Computed values

According to MACE-MPA-0+D3(BJ) (machine-learned potential), Cs2HfBr5I (I4mm) has an average volume per atom of 37.3 Å^3/atom.

According to hybrid DFT (HSE06), Mg₈Pt₄Pd₂LiZn (P2/m) has an average volume per atom of 16.0 Å^3/atom.

At the DFT (r2SCAN) level, Nb₆NiBi₂ (P6̄2m) shows an average volume per atom of 19.1 Å^3/atom.

At the rVV10 level, C₉H₅N (P1̄) (3 GPa) shows an average volume per atom of 9.2 Å^3/atom. When C9H5N (P-1) at ambient pressure is measured, the volume is 11.28 Å³/atom (120 K, diffraction).

According to r2SCAN+D3(BJ), C₁₀H₁₈Br₂N₄S₂Sn (P1̄) (+2.4% uniaxial deformation along [010]) (remark: doubtful: the cells may differ in a second way, such as a distortion that only some of them made, so their differences needn't come from the stated change) has an average volume per atom of 11.3 Å^3/atom. Experimentally, unstrained C10H18Br2N4S2Sn (P-1) has a volume of 11.75 Å³/atom (293 K, diffraction).

According to PET-OMat-S (machine-learned potential), Cu2CaGeSe4 (I-42m) has an average volume per atom of 24.6 Å^3/atom.

According to HSE06+D3, PbH₄ (C2/c) has an average volume per atom of 17.0 Å^3/atom.

At the DFT (r2SCAN) level, In3GaNPAs2 (Cm) shows an average volume per atom of 22.6 Å^3/atom.

At the AM05 level, Cs2Na2HfTe4 (C222) shows an average volume per atom of 44.6 Å^3/atom.

According to hybrid DFT (HSE06), Zr₅Ru₄In (P4/mmm) (+1.2% uniaxial deformation along [100]) has an average volume per atom of 18.2 Å^3/atom.

At the DFT (PBEsol) level, rock-salt GaTe (Fm-3m) (-0.75% uniaxial strain along [001]) shows an average volume per atom of 24.3 Å^3/atom. Measurements on unstrained GaTe (C2/m) find a volume of 29.94 Å³/atom (diffraction).

At the DFT (r2SCAN) level, rock-salt ZnS (Fm-3m) (-0.8% biaxial strain in the (001) plane) shows an average volume per atom of 16.1 Å^3/atom. As measured, unstrained ZnS (10-layer polytype, P63mc) has a volume of 19.76 Å³/atom (diffraction).

According to MACE-MPA-0 (machine-learned potential), B2 RhAl (Pm3̄m) (+0.75% equibiaxial strain in (001)) has an average volume per atom of 13.6 Å^3/atom.

At the DFT (PBEsol) level, Au6Ga (R-3) shows an average volume per atom of 16.9 Å^3/atom.

According to EAM (force field), Pt₁₀NiPd (Cm) has an average volume per atom of 14.8 Å^3/atom.

According to DFT (r2SCAN), W₈Pt (I4/mmm) (4 GPa) has an average volume per atom of 15.8 Å^3/atom.

According to SevenNet-0 (machine-learned potential), Ga4AlBAs6 (P3m1) (-1% biaxial strain in the (11-20) plane) has an average volume per atom of 21.6 Å^3/atom.

At the DFT (PBEsol) level, Cr₆RuPd (Pm3̄) shows an average volume per atom of 12.1 Å^3/atom.

According to DFT (PBEsol), Rb₃IrH₆ (Fm3̄m) (3 GPa) has an average volume per atom of 14.5 Å^3/atom.

According to DFT (PBEsol), Al₇PSb₆ (I4̄m2) (+1% uniaxial deformation along [100]) has an average volume per atom of 28.0 Å^3/atom.

According to MACE-MPA-0 (machine-learned potential), Ga₃SbN₂As₂ (Pm) has an average volume per atom of 19.8 Å^3/atom.

According to DFT (r2SCAN), TiZr₂Cu (P4mm) has an average volume per atom of 18.7 Å^3/atom.

According to vdW-DF2, BaPb₂Te₃ (P3̄m1) has an average volume per atom of 41.6 Å^3/atom.

According to hybrid DFT (HSE06), KScSSe (R3m) has an average volume per atom of 24.6 Å^3/atom.